Ca7TiSn4Se16 in C2/m | HSEsol | calculated band gap Eg: 0.00 eV
Sn5W8O22 in P6_3/m, ruthenium atom occupying a tungsten lattice site | the study of a defect (r2SCAN, along one configuration coordinate) | FWHM of the defect emission band at room temperature: 0.40 eV | defect Huang-Rhys factor S: 7.6
NdB6 in Pm-3m | r2SCAN | V/N: 10.1 Å3/atom [experimental value: volume = 10.05 Å³/atom (diffraction)]
Ca3Ga2N4 in C2/c | r2SCAN | mass per unit volume: 4.27 g/cc | decomposition energy ΔEd (compound minus competing phases): -36 meV per atom | cohesive energy per atom: 4.39 eV per atom [experimental value: density = 4.211 g/cm³ (α, monoclinic, X-ray density)]